DFT results

| Crystal | Space group | System | Method | Remark | Result | measured |
|---|---|---|---|---|---|---|
| Ge2 Hf1 O8 Zr1 | C222, orthorhombic | - | PBEsol | doubtful | directionally averaged hole effective mass (harmonic mean) 4.569 m₀ | - |
| gallium(III) nitride (GaN) | - | -1.5% (11-20) biaxial strain | Stillinger-Weber (force field) | - | lowest zone-center optical phonon frequency (negative if imaginary) 170.2 cm^-1 | - |
| S2 Se1 Zn3 | I-4m2, tetragonal | - | PBEsol | - | compression modulus 76 GPa | - |
| Re1 V4 W3 Zr4 | C2/m, monoclinic | uniaxial strain ε = -2% along [100] | AM05 | - | electronic density of states near the Fermi level (within about 0.4 eV) 0.916 states/eV per atom; strain-induced change in total energy 3.386 meV atom⁻¹; σ (uniaxial, tension positive) -3.275 GPa | - |
| Mg1 O2 Zn1 | P4/mmm, tetragonal | - | GW (G₀W₀@PBE) | - | calculated electronic band gap 3.07 eV | Mg0.5Zn0.5O (alloy): band gap 4.5 eV (film) |
| Hg1 In1 | R-3m, rhombohedral | ε_biax = +2.4% in the (0001) plane, all other strains zero | LDA+SOC | - | electronic density of states near the Fermi level (within about 0.2 eV) 0.458 states/eV per atom; average electron speed at the Fermi level 11.59 10⁵ m/s | - |
| Co1 Cu1 Ge2 Mn2 | P-6m2, hexagonal | - | PBE | - | lattice parameter a 4.111 Å; lattice parameter c 5.272 Å; density 8.128 g/cc; average nearest-neighbor distance ⟨dNN⟩ 2.448 Å; shortest Mn nearest-neighbour distance 2.598 Å; d_max from Mn to its first coordination shell 2.724 Å | - |
| alpha-quartz silicon dioxide | P3221, trigonal | +1% (0001) biaxial strain | PBEsol | - | volume per atom 13.1 Å³ per atom | unstrained SiO2 (P3221): volume 12.57 Å³/atom (diffraction) |
| corundum-type titanium sesquioxide | - | +3% (0001) biaxial strain | LAK | doubtful | electronic density of states near the Fermi level (within about 0.2 eV) 0.187 states/eV per atom | - |
| Ag2ZnSiSe4 | C2 | C2 order | WC | doubtful: it includes the strain energy of another functional's geometry | energy relative to the I-4 ordering 90.12 meV atom⁻¹ | - |
| Cs1 Mg1 Rb1 Se2 | P-4m2, tetragonal | - | PBEsol | without LO-TO splitting | highest Γ-point phonon frequency 245 cm^-1 | - |
| Mo1 Ru3 Si3 Zr2 | Amm2, orthorhombic | uniaxial strain ε = +2% along [100] | PET-OMat-S (machine-learned potential) | - | volume per atom 15.5 Å³ per atom | - |